Calculated properties

At the PBE+D3(BJ) level, a sheet of GeSSe (2L, θ = 180°, S atop S) (remark: doubtful) shows a vacuum work function of 5.53 eV.
At the DFT-PBEsol level, tetragonal intermetallic YPtZn (#107) shows a calculated band gap E_g of 0.00 eV.
At the PET-OMat-S+D3(BJ) (machine-learned potential) level, In3GaTeSeS2 (P3m1) (3 + 3 superlattice) shows a volume per atom of 28.0 Å^3/atom.
According to DFT-PBE, GeZrO4 (Pc) has an average distance d_avg from Ge to the 7 nearest atoms of 2.121 Å.
At the SevenNet-l3i5 (machine-learned potential) level, A15 Nb3Pt (Pm-3n) shows a volume per atom of 17.6 Å^3/atom. Experimentally, it has a volume of 17.13 Å³/atom (diffraction).
At the MACE-MPA-0 (machine-learned potential) level, monoclinic Al4AsN2P (#6) shows a volume per atom of 15.6 Å^3/atom.
At the optB88-vdW level, monoclinic PdPtSSeTe2 (#6) ((1,1) superlattice) shows a volume per atom of 23.0 Å^3/atom.
According to PBE+D3(BJ), a sheet of TaS2 (two layers, turned 180°, S over a hollow) has a unit-cell parameter a of 3.306 Å, a mean NN distance of 2.470 Å, a z_max − z_min of the atomic positions of 9.034 Å and a center-to-center interlayer distance of 5.889 Å.
At the DFT-PBEsol level, monoclinic GeHfO8SiZr (#3) ((2,2) superlattice) shows an E_f of -2.97 eV/atom.
At the PBE+D3(BJ) level, a sheet of GaSe (gallium selenide) (two monolayers in the same orientation, selenium above selenium) shows a unit-cell parameter a of 3.767 Å, a mean NN distance of 2.461 Å, a z_max − z_min of the atomic positions of 13.41 Å and a center-to-center interlayer distance of 8.591 Å.
At the DFT-r2SCAN level, Ni2GeSi (Pmc21) shows a calculated band gap E_g of 0.00 eV.
According to DFT-r2SCAN, monoclinic GeHfSiTi (#6) has an E_f of -0.74 eV/atom.
At the rigid-ion Morse (force field) level, orthorhombic BaO6SnSrZr (#25) ((2,2) superlattice) shows a bulk elastic modulus of 166 GPa.
According to HSEsol, a sheet of CdBr2 (two layers, turned 180°, Br over Br) has an ionization potential of 8.08 eV.
According to DFT-r2SCAN, monoclinic LiNaSb2Se4 (#11) ((2,2) superlattice) has an E_f of -0.70 eV/atom.
According to PW91, ZnCdHg2S4 (Pm) (3 + 3 superlattice) has a volume per atom of 25.1 Å^3/atom.
At the PBE+D3(BJ) level, a sheet of MoSTe (remark: doubtful) shows an ionization potential of 4.46 eV.
According to PBE+D3(BJ), a sheet of Bi2S3 (two layers, parallel, S over a deeper S) has a unit-cell parameter a of 4.002 Å, a mean NN distance of 2.776 Å, a z_max − z_min of the atomic positions of 15.81 Å and a center-to-center interlayer distance of 9.183 Å.
According to PBE+D3(BJ), a sheet of SnS2 (tin sulfide) (two monolayers in the same orientation, sulfur above sulfur) has a unit-cell parameter a of 3.660 Å, a mean NN distance of 2.584 Å, a z_max − z_min of the atomic positions of 9.560 Å and a center-to-center interlayer distance of 6.585 Å.
According to BLYP, orthorhombic ordered Hf0.25Zr0.75N (#65) (remark: doubtful: it includes the strain energy of another functional's geometry) has an E_f of -1.89 eV/atom.
According to DFT-PBE, hcp Al (P63/mmc) has a volume per atom of 16.6 Å^3/atom. As measured, Al (Fm-3m) has a volume of 16.60 Å³/atom (diffraction).
According to LDA+SOC, a sheet of SeTeZr has an electronic DOS in a window of about ±0.2 eV centered on the Fermi energy of 0.278 states/eV per atom.
According to r2SCAN+rVV10, a sheet of BiGe2SbSe5 (bilayer, parallel stacking, Se over Sb) (remark: doubtful) has an ionization potential of 5.21 eV.
At the DFT-PBEsol level, MgCdZn2S4 (P3m1) (1 + 1 superlattice) shows a ρ of 3.848 g cm⁻³, a mean NN distance of 2.362 Å, a unit-cell parameter a of 3.912 Å, a cell length c of 12.88 Å, an average distance d_avg from Cd to the 4 nearest atoms of 2.482 Å and an average distance d_avg from Mg to the 4 nearest atoms of 2.423 Å.
At the MACE-MPA-0 (machine-learned potential) level, orthorhombic NiB (nickel boride) (#63) shows an E_f of -0.25 eV/atom. In the lab, NiB (Cmcm) shows a formation enthalpy of -46 kJ/mol (quoted from thermochemical reference data).
According to PET-OMat-S (machine-learned potential), Ta2MoWN4 (P-6m2) (1 + 1 superlattice) has a single-crystal elastic constant C44 of 154.5 GPa, a Poisson's ratio (Voigt–Reuss–Hill average) of 0.280, a v_L (polycrystal) of 6.571 km/s, a transverse wave speed c_T in a polycrystalline solid of 3.632 km/s and a θ_D from the mean sound velocity of 548.1 K.
At the PBE+D3 level, a sheet of AsBrZn2 shows a calculated band gap E_g of 0.33 eV.
According to MACE-MPA-0 (machine-learned potential), monoclinic PtAs2 (platinum arsenide) (#15) has a volume per atom of 20.6 Å^3/atom. When PtAs2 (Pa-3) is measured, the volume is 17.70 Å³/atom (diffraction).
At the DFT-PBE level, hexagonal MoN (molybdenum nitride) (#194) shows an electronic DOS in a window of about ±0.4 eV centered on the Fermi energy of 0.397 states/eV per atom.
According to DFT-PBE, a sheet of NbS2 (niobium sulfide) (2L, θ = 180°, S atop S) has a vacuum work function of 5.48 eV.
At the vdW-DF-cx level, triclinic ordered Zr0.5Ti0.5Cl4 (#2) ((2,2) superlattice) (remark: doubtful) shows a directionally averaged hole effective mass (harmonic mean) of 1.721 m_e.
At the PET-OMat-S (machine-learned potential) level, tetragonal intermetallic TiCuNiAl (#99) shows a single-crystal elastic constant C44 of 90.16 GPa, an ω_max(Γ) of the simulation cell of 292.1 1/cm and a Poisson's ratio (Voigt–Reuss–Hill average) of 0.394.